Task: estimate the DFT-HSE06 result for ZnTe [Pmmn, orthorhombic].
Answer: calculated energy band gap 2.1 eV
Experimentally, ZnTe (F-43m) has a band gap of 2.26 eV (bulk).

Q: What does HISS+SOC give for SnPt2O6 [C2/m, monoclinic]?
A: The calculated energy band gap is 4.3 eV.

Q: What does DFT-r2SCAN give for InGaAlN2P [C2, monoclinic]?
A: The calculated energy band gap is 0.0 eV.

Q: What does DFT-HSE06 give for a (010)-oriented Hf2PtAu surface [P21/m, monoclinic] (film 8.7 angstroms in thickness)?
A: The calculated energy band gap is 0.0 eV.

Q: What does HISS give for NiAgCu2In2 [P3m1, trigonal]?
A: The calculated energy band gap is 0.0 eV.

Task: estimate the DFT-PBEsol result for a (001)-oriented NaGaAs surface [C2/m, monoclinic] (film 14.2 angstroms in thickness).
Answer: calculated energy band gap 0.4 eV

Task: estimate the DFT-HSE06 result for a (110)-oriented MgZr2Rh surface [P4mm, tetragonal] (film 4.6 angstroms in thickness).
Answer: calculated energy band gap 0.0 eV

Task: estimate the DFT-HSE06 result for the (010) surface of Cd3Hg2Se2Te3 [Cm] (4.5 Å film).
Answer: calculated energy band gap 2.3 eV

Q: What does HSE06@PBE give for the (001) surface of rock-salt AgBr [Fm-3m] (14.2 Å film)?
A: The calculated energy band gap is 2.1 eV.
In experiments on bulk AgBr (Fm-3m), the band gap is 2.5 eV (powder, UV-vis diffuse reflectance).

Q: What does DFT-HSE06 give for the (100) surface of CuFeSb [P4/nmm] (5.8 Å film)?
A: The calculated energy band gap is 0.0 eV.

Task: estimate the DFT-HSE06 result for a (101)-oriented Y3Ge2 surface [P4/mbm, tetragonal] (film 7.3 angstroms in thickness).
Answer: calculated energy band gap 0.0 eV

Task: estimate the DFT-HSE06 result for a (10-11)-oriented TiMo2 surface [P-3m1, trigonal] (film 8.9 angstroms in thickness).
Answer: calculated energy band gap 0.0 eV

Task: estimate the DFT-HSE06 result for a (111)-cut slab of Mn3Sb (approx. thickness 9 Å, Ni instead of the outermost Mn).
Answer: calculated energy band gap 0.0 eV

Q: What does DFT (LDA) give for CdHgZnTe3 [P3m1, trigonal] (remark: doubtful: the gap is so narrow that the bands may be crossed or inverted)?
A: The calculated energy band gap is 0.1 eV.

Task: estimate the DFT-r2SCAN result for ScGeTe3 [P21/m, monoclinic].
Answer: calculated energy band gap 0.0 eV

Task: estimate the DFT-HSE06 result for EuH2 [Pnma, orthorhombic].
Answer: calculated energy band gap 1.5 eV
In the lab, it shows a band gap of 1.85 eV (optical absorption).